- BiGe2O10Sb3 (space group P1): hybrid DFT (HSE06) computed energy band gap 3.8 eV
- As2CdK4 (space group R-3m): PET-OMAD-S (machine-learned potential) cell volume per atom 37 Å^3/atom [experiment: volume 38.42 Å³/atom (diffraction)]
- ZnZr3 (space group P63/mmc): DFT (r2SCAN) (remark: doubtful) ρ(300 K) 126 μΩ·cm
- CdHgK2Sb2 (space group P-6m2): hybrid DFT (HSE06) computed energy band gap 0.0 eV
- AuPd2Zr (space group I4/mmm), at a pressure of 5 GPa: OFR2 electronic DOS in a window of about ±0.2 eV centered on the Fermi energy 0.319 states/eV per atom, ⟨v_F⟩ 5.973 10⁵ m/s
- YRhTe (space group F-43m): DFT (r2SCAN) density 7.720 g/cc, mean NN distance 2.815 angstrom, lattice parameter a 6.502 angstrom, average distance from the Y site to its 4 nearest neighbors 2.815 angstrom
- Cu2HgTe4Ti (space group I-42m): DFT (r2SCAN) density 6.354 g/cc, mean NN distance 2.624 angstrom, lattice parameter a 6.152 angstrom, lattice parameter c 12.23 angstrom, average distance from the Ti site to its 4 nearest neighbors 2.638 angstrom
- InLaSi2 (space group P-3m1): DFT (r2SCAN) cell volume per atom 24 Å^3/atom
- BiTaZn (space group I4/mmm): DFT-PBEsol cell volume per atom 20 Å^3/atom
- Ba2CaO5Sr2 (space group Cm): vdW-DF3-opt2 (remark: doubtful: the cell and its end members may not have kept one structure) E_mix (ref. Sr4CaO5 and Ba4CaO5, both I4/m) 24.75 meV per atom
- Br4Cs2Mg (space group I4/mmm): DFT-PBEsol static dielectric constant κ 8
- FeMn2Nb3Ru6 (space group Immm): DFT (r2SCAN) cell volume per atom 15 Å^3/atom
- Al2Ga2S7Sr (space group P-1): DFT (r2SCAN) highest phonon frequency at q = 0 for the cell used in the calculation 510.0 cm-1, E_mix (ref. SrGa4S7 and SrAl4S7, both C2/c) 1.996 meV per atom
- Al2BiSbO8 (space group Cmmm): MGGAC average electron effective mass 0.28 m₀
- CoNi4Pd (space group F-43m): vdW-DF-cx (remark: doubtful) magnetization M 0.8 μB per atom
- GaVO4 (space group Cmcm): DFT (r2SCAN) cell volume per atom 11 Å^3/atom
- AgCsF6Se (space group P312): PET-MAD-S 1.6+D3(BJ) (machine-learned potential) (remark: without LO-TO splitting) highest Γ-point phonon frequency 497 cm-1
- AgInTiZr (space group P4mm): DFT-PBEsol B_0 114 GPa
- Cs2Mg2O7Si2 (space group P-31m): LAK (remark: doubtful) directionally averaged hole effective mass (harmonic mean) 1.191 m₀
- Cd2Cl8PdRb2 (space group C2/m): DFT (r2SCAN) density 3.732 g/cc, mean NN distance 2.525 angstrom, lattice parameter a 11.85 angstrom, b-axis lattice constant 6.699 angstrom, lattice parameter c 9.252 angstrom, lattice parameter β (conventional cell) 107.7 deg
- CN2VW2 (space group C2), at a pressure of 5 GPa: PET-OMAD-S (machine-learned potential) (remark: without LO-TO splitting) highest Γ-point phonon frequency 743 cm-1
- CaGa2Pt2Sc (space group P-3m1): DFT (r2SCAN) ρ_ph(300 K) in the ab plane 19.20 μΩ·cm, c-axis resistivity due to electron-phonon scattering at 300 K 41.88 μΩ·cm, λ_ep 0.558, electron mean free path at 300 K 5.343 nm
- CSi2 (space group Imm2): DFT (r2SCAN) cell volume per atom 13 Å^3/atom
- Cd2Cl3I (space group Cm): DFT (r2SCAN) (remark: doubtful: it includes the strain energy of another functional's geometry) E_form -1.2 eV/atom
- CdMg4O5 (space group I-4m2), under +2.25% shear between [001] and [100]: DFT (LDA) strain energy per atom 1.146 meV per atom, shear stress σ_s 1.310 GPa
- Hf2SSeTe2 (space group Imm2): DFT (r2SCAN) cell volume per atom 29 Å^3/atom
- Ba2AlNbO6 (barium aluminum niobate) (space group Fm-3m), at a pressure of 6 GPa: DFT (r2SCAN) computed E_g^dir 3.541 eV
- HgMg3S3Se (space group R3m): DFT (r2SCAN) cell volume per atom 24 Å^3/atom
- Cl2LiO4Sb3 (space group Amm2), biaxial ε_∥ = +1%, (100) plane: DFT-PBEsol (remark: without LO-TO splitting) highest Γ-point phonon frequency 557 cm-1
- AuBr3ClRb2 (space group Amm2): HISS electronic DOS in a window of about ±0.4 eV centered on the Fermi energy 0.322 states/eV per atom
- HgMgP4Sn2 (space group I-4), uniaxial strain ε = +0.8% along [001]: hybrid DFT (HSE06) (remark: without LO-TO splitting) highest Γ-point phonon frequency 367 cm-1
- TaP (tantalum monophosphide) (space group I41md), uniaxial strain ε = -2.4% along [001]: DFT-PBEsol (remark: without LO-TO splitting) highest Γ-point phonon frequency 417 cm-1 [experiment: unstrained TaP (I41md): highest zone-centre phonon 411 cm⁻¹ (single crystal, Raman at room temperature)]